Calculated properties

Compound	Space group	System	Theory	Remark	Result	experiment
NbV3O8	Amm2, No. 38	-	r2SCAN+U	-	volume 10.5 Å³/atom	-
realgar (tetraarsenic tetrasulfide)	P2_1/c, No. 14	arsenic-site lead (Pb_{As})	r2SCAN+rVV10, against HSE06's band edges	-	defect's donor level, below the conduction-band bottom 1.45 eV; defect's acceptor level, above the valence-band top 1.11 eV; defect's deepest level, from the nearer band edge 1.11 eV	-
chromium diantimonide (CrSb2)	Pnnm, No. 58	-	r²SCAN	-	shear modulus 46 GPa; Young's modulus 112 GPa	-
ScRe2O6(10-1) surface	P2_1/c, No. 14	-	r2SCAN+rVV10	-	work function 5.55 eV	-
UNiSb2	P4/nmm, No. 129	-	r2SCAN+rVV10	-	net moment 0.00 μB/atom	-
K2CuCl5(111) surface	Pnma, No. 62	-	r2SCAN+rVV10	perhaps lowered by a distortion	surface energy 0.24 J/m2	-
NiWO4	P2/c	-	r2SCANh	-	computed band gap 3.57 eV	optical gap = 3.0 eV (from a Tauc plot that assumes an indirect gap, at room temperature, by optical absorption, on a platelet of compacted powder)
CaIrCu	Imma, No. 74	-	r²SCAN	-	density 9.59 g/cm³; energy above competing phases -10 meV/atom; cohesive energy 4.74 eV/atom; states at Fermi level 0.57 per eV per atom	-